Computed values

crystal  symmetry  case  experimental value  functional  remark  result
rhombohedral ordered GaAl₀.₅In₀.₅O₃  R3, No. 146  -  -  DFT-r2SCAN  -  average volume per atom 10.0 A^3/atom
(010) orthorhombic P4 Sr3 surface  Fdd2, No. 43  12.9 Å slab  -  PET-OMat-S (machine-learned potential)  -  surface energy σ 0.48 J/m2
(112̄0) hexagonal ordered NiAs₀.₅Sb₀.₅ surface  P6̄m2, No. 187  9.4 Å slab  -  DFT-PBEsol  -  average nearest-neighbour interatomic distance 2.394 Å; slab thickness between the outermost nuclei 7.828 Å; minimum nearest-neighbour distance 2.304 Å
tetragonal Au1 Si3 Sr1  I4mm, No. 107  neutral point defect Nᵢ, +0.75% biaxial strain in the (001) plane of the ordered structure, 25-atom supercell, referenced to the pure elements  -  PET-OMat-S (machine-learned potential)  -  ΔEf -0.13 eV
(100) orthorhombic Ir1 O4 Ti1 surface  Cmmm, No. 65  9.6 Å slab  -  DFT-PBE  doubtful: it includes the strain energy of another functional's geometry  surface energy σ 1.33 J/m2
monoclinic ordered MgGe₀.₅Sn₀.₅N₂  Pc, No. 7  -  -  DFT-PBEsol  -  average volume per atom 12.8 A^3/atom
fluorite-type CoSi2  Fm-3m  (110) surface, 9.5 Å film  -  DFT-PBEsol  -  computed electronic band gap 0.00 eV
monoclinic Hf3 N6 Ti2 Zr1  C2/m, No. 12  -  -  DFT-PBEsol  -  average volume per atom 10.8 A^3/atom
(110) tetragonal Al2 Cu1 Ni1 surface  P4/mmm, No. 123  8.2 Å slab  -  DFT-r2SCAN  doubtful: it includes the strain energy of another functional's geometry  surface energy σ 1.45 J/m2
orthorhombic Al1 B1 N1 P1  Pmc2₁, No. 26  -  -  PET-OMAD-S (machine-learned potential)  -  average volume per atom 11.5 A^3/atom
(110) tetragonal ordered Rb₀.₅K₀.₅Cl surface  P4/mmm, No. 123  13.1 Å slab  -  PET-OMat-S (machine-learned potential)  -  surface energy σ 0.10 J/m2
Ge2As2Te5  P-3m1  neutral Ge vacancy, 36-atom cell  -  HSEsol  -  computed maximum gap around the Fermi energy 0.686 eV; computed E_LUMO − E_HOMO 0.000 eV
cobalt  -  (110)-oriented film, thickness ≈ 9 Å, Cu substituted for the outermost Co  -  DFT-PBEsol  -  average nearest-neighbour interatomic distance 2.428 Å; thickness t measured between outermost atomic centres 7.384 Å; distance from a substituent to the closest unsubstituted atom of the slab 2.473 Å
InGaSb2  P3m1  (11-20) surface, 4.4 Å film  -  DFT-PBEsol  -  EA 3.82 eV
Hf1 S1 Se1  -  point defect I(S) in a sheet, 14.3% I doping  -  DFT-PBE  doubtful  net spin magnetic moment per cell 0.000 μB; largest atomic spin magnetic moment 0.000 μB
tetragonal In1 S4 Sb1 Tl2  I4̄2m, No. 121  -  -  PET-MAD-S 1.6 (machine-learned potential)  doubtful: the cell and its end members may not have kept one structure  ΔE_mix vs. I4̄3m Tl₃SbS₄ and I4̄3m In₃SbS₄ -1.788 meV atom⁻¹
monoclinic C3 Si5 Sn2  Cm, No. 8  -  -  AM05  -  electronic density of states near the Fermi level (within about 0.4 eV) 0.197 states/eV per atom
RhCo  R-3m  -  -  DFT-r2SCAN  -  net magnetic moment μ 1.39 μ_B/atom
SrCaBa2Zr4O12  I4/mmm  -  -  DFT-PBEsol  doubtful: the cell and its end members may not have kept one structure  ΔE_mix vs. P4/mmm SrBaZr₂O₆ and P4/mmm CaBaZr₂O₆ 0.319 meV atom⁻¹
(001) tetragonal Cu1 Ti2 surface  I4/mmm, No. 139  15.9 Å slab  -  DFT-PBEsol  -  electronic density of states near the Fermi level (within about 0.2 eV) 1.317 states/eV per atom
triclinic Al1 Ga1 O3  P1̄, No. 2  point defect Cd(Al), site fraction 1/6  -  MACE-MPA-0+D3(BJ) (machine-learned potential)  -  substitution energy 6.59 eV
orthorhombic Ir1 Ni1 Si2  Pmc2₁, No. 26  -  -  DFT-PBE  -  bulk modulus 186 GPa
(101̄0) hexagonal Ba1 S3 Ta1 surface  P6₃/mmc, No. 194  6.0 Å slab  -  DFT-PBE  -  surface energy σ 0.24 J/m2
Ru2PAs  Pmn21  (010) surface, 5.6 Å film  -  DFT-PBEsol  -  surface energy σ 2.14 J/m2
Al2Si2O7  C2/c  (001) surface, 13.2 Å film  -  PBE0@PBE  -  EA 1.13 eV
HT-clinoenstatite magnesium metasilicate  -  -  MgSiO3 (Pbca): volume = 10.42 Å³/atom (diffraction)  DFT-PBE  -  average volume per atom 11.1 A^3/atom
(0001) rhombohedral Cr1 W4 surface  R3̄m, No. 166  13.5 Å slab  -  PET-OMat-S (machine-learned potential)  -  surface energy σ 3.72 J/m2
CoTe2  Pnnm  (010) surface, 12.4 Å film  -  DFT-PBEsol  -  surface energy σ 0.47 J/m2
(110) tetragonal silver thiogallate surface  -  8.2 Å slab  -  PBE+D3(BJ)  doubtful: it includes the strain energy of another functional's geometry  surface energy σ 0.57 J/m2
hexagonal Co1 Pd1 Si1  P6̄2m, No. 189  point defect As(Si) (next to 6 Co and 3 Pd), site fraction 1/9  -  DFT-PBEsol  -  electronic density of states near the Fermi level (within about 0.4 eV) 0.802 states/eV per atom; DOS spin polarization near EF -28.78 %; largest atomic spin magnetic moment 0.602 μB
(101̄0) trigonal Cl6 Cs5 Rb1 surface  P3̄m1, No. 164  4.2 Å slab  -  HSE06@PBE  -  computed smallest valence-to-conduction band gap at the same k-point 4.785 eV
trigonal ordered SnS₀.₂₅Se₁.₂₅Te₀.₅  P3m1, No. 156  point defect Bi(Te) (site 1 of 2), 16.7% Bi doping  -  PBE+D3  -  electronic density of states near the Fermi level (within about 0.4 eV) 0.277 states/eV per atom